Calculations on RhAuSn₂ (P-3m1, #164) with MACE-MPA-0 (machine-learned potential) yield a compression modulus of 100 GPa.

Calculations on MgZnO2 (P3m1) (-1% biaxial strain in the (0001) plane) with HSE06 yield a computed Eg^dir of 3.342 eV. Experimentally, MgZnO2 (alloy, P63mc) has a band gap of 4.5 eV (film).

With PBEsol, we obtain for Ca₆Mg₂N (Fm-3m, #225) an average DOS within approximately ±0.2 eV of the Fermi level of 0.859 states/eV per atom, a GH of 14.23 GPa, a Hill-averaged Young's modulus of 36.61 GPa, a second-order elastic constant C11 of 37.91 GPa, a second-order elastic constant C12 of 23.96 GPa and a second-order elastic constant C44 of 22.84 GPa.

Calculations on BaCaZn₂Ge₂ (P-3m1, #164) (lattice fixed to that of BaCaZn₂Sn₂) with PET-OMat-S (machine-learned potential) (remark: doubtful: it relaxed to a cell whose proportions differ from the given one's by over 8%) yield a lowest optical phonon frequency at Γ (imaginary shown as negative) of 21.41 cm^-1.